Within GGA-PBEsol, La2Zn3 (P-3m1) (remark: without LO-TO splitting) is found to have an ω_max(Γ) of 186 cm⁻¹.
LaNiSi (I41md) was studied in DFT-LDA, where its cell volume per atom equals 19.3 Å³/atom.
scandium cadmium aluminum oxide (ScCdAlO4) (R3m) was studied in GGA-PBEsol, where its cell volume per atom equals 11.7 Å³/atom.
Within r2SCAN+rVV10, zirconium nickel silicide (ZrNi2Si2) (I4/mmm) (uniaxially strained by -0.75% along [001]) is found to have a cell volume per atom of 13.5 Å³/atom. In the lab, unstrained ZrNi2Si2 (I4/mmm) shows a volume of 13.61 Å³/atom (diffraction).
LiMgTlF4 (I4mm) was studied in rSCAN (remark: doubtful: it includes the strain energy of another functional's geometry), where its heat of formation equals -2.95 eV/atom.
rubidium scandium sulfide (RbScS2) (P-3m1) was studied in RS-DDH, where its calculated lowest direct bandgap equals 3.431 eV.
Hf1 Pt1 Se2 Te2 (C2/m) was studied in HSE12, where its calculated bandgap equals 0.00 eV.
Within sX-LDA, NiAs-type baria (P63/mmc) (-3% equibiaxial strain in (11-20), other strain components zero) is found to have a calculated bandgap of 3.47 eV. Experiment gives unstrained BaO (Fm-3m) a band gap of 4.2 eV (single crystal).
CS2 (Cmce) (at 1.5 GPa) was studied in DFT-LDA, where its lowest zone-center optical phonon frequency (negative if imaginary) equals 74.39 cm⁻¹.
Rb2ZnCl2Br2 (I4/mmm) was studied in LDA+U, where its mean high-frequency relative permittivity equals 3.216, its polarization-averaged long-wavelength refractive index equals 1.794 and its double refraction (ne − no) equals -0.006.
Within EAM (force field), intermetallic Ta2Co (I4/mcm) is found to have a lowest zone-center optical phonon frequency (negative if imaginary) of 68.21 cm⁻¹.
Within rigid-ion Morse (force field), B3 magnesium monoxide is found to have an E − E_rocksalt of 158.8 meV atom⁻¹.
AgBiF4 (I41/amd) was studied in PET-MAD-S 1.6 (machine-learned potential), where its arithmetic mean of the Voigt and Reuss shear moduli equals 25.45 GPa, its E_Hill equals 69.23 GPa, its C11 equals 111.8 GPa, its C12 equals 65.85 GPa, its C13 equals 61.33 GPa and its C33 equals 145.4 GPa.
Ge1 Lu2 Mg1 O6 (R3) was studied in r²SCAN, where its lowest zone-center optical phonon frequency (negative if imaginary) equals 124.7 cm⁻¹, its mean high-frequency relative permittivity equals 3.849, its polarization-averaged long-wavelength refractive index equals 1.962 and its double refraction (ne − no) equals -0.043.
Within HSE, intermetallic Ca4Pd4ZnAg (C2/m) is found to have a cell volume per atom of 22.0 Å³/atom.
Within DFT-LDA, hcp elemental ruthenium (P63/mmc) is found to have a cell volume per atom of 13.1 Å³/atom. Experiment gives it a volume of 13.57 Å³/atom (diffraction).
Within TASK, cadmium indium tin nitride (CdIn2SnN4) (I-42m) is found to have a calculated lowest direct bandgap of 0.276 eV.
intermetallic Ru2Cu3 (I4/mmm) was studied in r²SCAN, where its near-Fermi-level density of states (DOS, window half-width ≈ 0.2 eV) equals 0.953 states/eV per atom, its direction-averaged Drude plasma frequency equals 6.456 eV, its intraband plasma energy for polarisation parallel to the basal plane equals 7.554 eV, its unscreened plasma frequency along c equals 3.304 eV, its orientation-averaged ρλ product equals 6.002 10⁻¹⁶ Ω m² and its in-plane ρ0 × λ (⊥ c) equals 4.419 10⁻¹⁶ Ω m².
Within PET-MAD-S 1.6 (machine-learned potential), SrB2C2 (I4/mcm) is found to have a directionally averaged lattice thermal conductivity κL at 300 K of 33.24 W/m-K, a κL perpendicular to c at 300 K of 43.37 W/m-K, a c-axis component of the lattice thermal conductivity tensor at 300 K of 13.00 W/m-K and a directionally averaged lattice thermal conductivity at 300 K without isotope scattering of 36.19 W/m-K.
Within PET-OMat-S (machine-learned potential), half-Heusler HfRhAs (F-43m) is found to have an arithmetic mean of the Voigt and Reuss shear moduli of 53.00 GPa, an E_Hill of 141.3 GPa, a C11 of 191.3 GPa, a C12 of 115.4 GPa, a C44 of 66.29 GPa and a Poisson's ratio (Voigt–Reuss–Hill average) of 0.333.
Within MACE-MPA-0 (machine-learned potential), RbTlTeSe4 (Cm) is found to have a lowest zone-center optical phonon frequency (negative if imaginary) of 26.53 cm⁻¹.
Within r2SCAN+SOC, intermetallic CsCdBi (P4/nmm) is found to have a near-Fermi-level density of states (DOS, window half-width ≈ 0.2 eV) of 0.129 states/eV per atom.
intermetallic FeCoNi2 (P4/mmm) (biaxial ε∥ = +1%, (001) plane) was studied in HISS (remark: doubtful: it relaxed to a cell whose proportions differ from the given one's by over 8%), where its cell volume per atom equals 11.6 Å³/atom.
Within GGA-PBEsol, Ag2 Sb1 Te1 (P-6m2) is found to have a lowest zone-center optical phonon frequency (negative if imaginary) of 76.60 cm⁻¹, a 300 K lattice-scattering resistivity in the basal plane of 20.39 micro-ohm cm, a phonon-induced electrical resistivity in the c direction at 300 K of 17.18 micro-ohm cm, an electron-phonon coupling constant λ of 0.717 and a conduction-electron mean free path at 300 K of 5.880 nm.
Mg3SnS2Te2 (P3m1) (at 6 GPa) was studied in r2SCAN+SOC, where its cell volume per atom equals 26.4 Å³/atom.
Within r²SCAN, As1 Nb2 P1 (Cm) is found to have a heat of formation of -0.95 eV/atom.
CuAu2InSb2 (P-4m2) was studied in GGA-PBEsol, where its out-of-plane (c-axis) ρλ product equals 17.07 10⁻¹⁶ Ω m².
Within PBEsol+DMFT, TiRh2Zn (Fm-3m) is found to have a largest paramagnetic-state d-shell local moment at long times of 0.053 μ_B, a largest instantaneous d-shell magnetic moment of 1.544 μ_B and a m*/m_band of 1.117.
Within GGA-PBEsol, As1 Sb1 Zn1 (P3m1) (fixed HgSbAs cell) is found to have a near-Fermi-level density of states (DOS, window half-width ≈ 0.2 eV) of 0.393 states/eV per atom and a mean Fermi speed of 8.187 10⁵ m/s.
intermetallic Ta2NbGa2 (P4/mbm) was studied in r²SCAN, where its near-Fermi-level density of states (DOS, window half-width ≈ 0.2 eV) equals 0.316 states/eV per atom, its arithmetic mean of the Voigt and Reuss shear moduli equals 113.9 GPa, its E_Hill equals 285.5 GPa, its C11 equals 329.9 GPa, its C12 equals 126.3 GPa and its C13 equals 133.3 GPa.
Within DFT-LDA, Hf4 S5 Te3 (Pm) (uniaxially strained by +1.6% along [100]) is found to have a near-Fermi-level density of states (DOS, window half-width ≈ 0.4 eV) of 0.169 states/eV per atom.
Within MACE-MPA-0 (machine-learned potential), KY2NbO6 (C2/m) is found to have a cell volume per atom of 14.6 Å³/atom.